Computed values

| Crystal | Space group | Case | Theory | Remark | Result | measured |
|---|---|---|---|---|---|---|
| CaZnO2 | I41/amd, tetragonal | - | SevenNet-0 (machine-learned potential) | without LO-TO splitting | highest-frequency Γ mode without LO–TO splitting 475 cm^-1 | - |
| Na2Ca2SbBi | P4mm, tetragonal | - | DFT-HSE06 | - | calculated Eg^dir 1.527 eV | - |
| RbK3Na4S4 | I4mm, tetragonal | +5.4% shear, axes [100] and [001] | DFT-PBEsol | - | strain-induced change in total energy 2.886 meV atom⁻¹; shear stress component 0.666 GPa | - |
| CaO2 | Immm, orthorhombic | (100) biaxial strain, ε = -1.5% | DFT-PBEsol | - | strain-induced change in total energy 3.276 meV atom⁻¹; average in-plane normal stress (+ tensile, − compressive) -2.536 GPa | - |
| MgCd4O5 | I-4, tetragonal | - | PET-OMAD-S+D3(BJ) (machine-learned potential) | - | bulk modulus B 112 GPa | - |
| PbHgS2 | Amm2 | - | r2SCAN+rVV10 | - | volume 24.3 Å³ per atom | - |
| CaFeCoP2 | I-4m2, tetragonal | lattice fixed to that of BaFeCoP2 | DFT-r2SCAN | - | lowest optical phonon frequency at Γ (imaginary shown as negative) 52.54 cm^-1 | - |
| Zr6CoSe2 | P-62m, hexagonal | - | MACE-MPA-0 (machine-learned potential) | - | lowest optical phonon frequency at Γ (imaginary shown as negative) 81.79 cm^-1 | - |
| In3AlP3Bi | R3m, rhombohedral | - | DFT-r2SCAN | - | volume 27.0 Å³ per atom | - |
| Ga4CO4 | I-4 | +1.5% uniaxial strain along [110] | DFT-r2SCAN | - | length of lattice vector c 4.607 Å; ρ 5.043 g/cm3; mean nearest-neighbor separation 1.885 Å; minimum distance from O to its nearest neighbors 1.877 Å; longest O bond length in the first coordination shell 1.922 Å; strain averaged over the two transverse directions -0.449 % | - |
| ottemannite (Sn2S3) | Pnma, orthorhombic | uniaxial [010] strain of +1.5%, laterally clamped | DFT-r2SCAN | - | strain-induced change in total energy 1.533 meV atom⁻¹; uniaxial stress σ (positive in tension) 1.297 GPa | - |
| Li2ScGaTe4 | I-4, tetragonal | - | DFT (LDA) | - | me* 0.57 mₑ | - |
| Ag2MgSnCl6 | R3, rhombohedral | - | DFT-HSE06 | - | bulk modulus B 36 GPa | - |
| SrCu | R-3m | -2% uniaxial strain along [0001] | DFT-HSE06 | - | average DOS within approximately ±0.2 eV of the Fermi level 0.462 states/eV per atom; avg. Fermi velocity vF 6.093 10⁵ m/s; strain-induced change in total energy 1.199 meV atom⁻¹; uniaxial stress σ (positive in tension) -0.649 GPa | - |
| Mg2YAg | F-43m, cubic | - | optPBE-vdW | - | bulk modulus B 51 GPa | - |
| HfRhPtAu | Pmmm, orthorhombic | - | MS-B86bl | - | average DOS within approximately ±0.2 eV of the Fermi level 0.078 states/eV per atom | - |
| MgZn4SSe4 | I-4m2, tetragonal | -2% uniaxial deformation along [001] | DD-r2SCANH | - | calculated bandgap 3.19 eV | - |
| W2MoS6 | Cm | +2.4% biaxial strain in the (001) plane | rVV10 | - | volume 19.3 Å³ per atom | - |
| FrCsAgInCl6 | F-43m, cubic | - | DFT-r2SCAN | doubtful | hole effective mass (harmonic mean over directions) 0.728 mₑ | - |
| CdHgTe2 | P-4m2, tetragonal | 4/4 superlattice | DFT-r2SCAN | doubtful | lattice thermal conductivity parallel to c (300 K) 1.057 W/mK | - |
| Ag3AuSe2 | R32, rhombohedral | - | r2SCAN+SOC | - | volume 22.3 Å³ per atom | Ag3AuSe2 (I4132): volume = 20.52 Å³/atom (diffraction) |
| Mg5SSe4 | Immm | - | DFT-r2SCAN | - | unit-cell edge length a 3.830 Å; b-axis length 5.423 Å; length of lattice vector c 19.17 Å; ρ 3.917 g/cm3; mean nearest-neighbor separation 2.685 Å | - |
| InTaO4 | Cmmm, orthorhombic | - | DFT (LDA) | - | volume 12.0 Å³ per atom | InTaO4 (P2/c): volume = 11.98 Å³/atom (diffraction) |
| pyrochlore Y2Hf2O7 | - | - | DD-RSH-CAM | - | calculated bandgap 6.13 eV | - |